Measurements on ZrC (Fm-3m) find a volume of 12.98 Å³/atom (298 K, diffraction). At the r2SCAN+D3(BJ)-ATM level, rock-salt ZrC shows a V/N of 13.0 Å³/atom.

As measured, LaPb3 (Pm-3m) has a volume of 30.16 Å³/atom (diffraction). According to DFT-PBE, L12 LaPb3 (Pm-3m) has a V/N of 30.8 Å³/atom.

At the PET-MAD-S 1.6 (machine-learned potential) level, LaRu$_{2}$P$_{2}$ (I4/mmm) shows a V/N of 18.1 Å³/atom.

According to MACE-MPA-0 (machine-learned potential), MoGaAs (I4mm) has a V/N of 15.3 Å³/atom.

Measurements on InGaO3 (P63/mmc) find a volume of 11.42 Å³/atom (diffraction). According to revPBE+D3(BJ), InGaO3 (R3c) has a V/N of 11.4 Å³/atom.

According to DFT-PBEsol, Zn5SeTe4 (R3m) has a V/N of 26.8 Å³/atom.

At the DFT-PBEsol level, MoWGe2Si2 (I41md) shows a V/N of 14.1 Å³/atom.

At the MACE-MPA-0 (machine-learned potential) level, ordered OsGe$_{0.25}$Sn$_{0.75}$ (R3) shows a V/N of 16.8 Å³/atom.

At the DFT-PBE level, In3GaP4 (P-43m) shows a V/N of 25.0 Å³/atom.

According to DFT-PBE, VCrTe3 (R-3) has a V/N of 25.1 Å³/atom.

At the PET-MAD-S 1.6 (machine-learned potential) level, Hf5ZrAl2N2 (Cm) shows a V/N of 16.8 Å³/atom.

Measurements on Li4NH (I41/a) find a volume of 9.79 Å³/atom (293 K, diffraction). According to CHGNet 0.3.0 (machine-learned potential), Li$_{4}$NH (I4$_{1}$/a) has a V/N of 9.7 Å³/atom.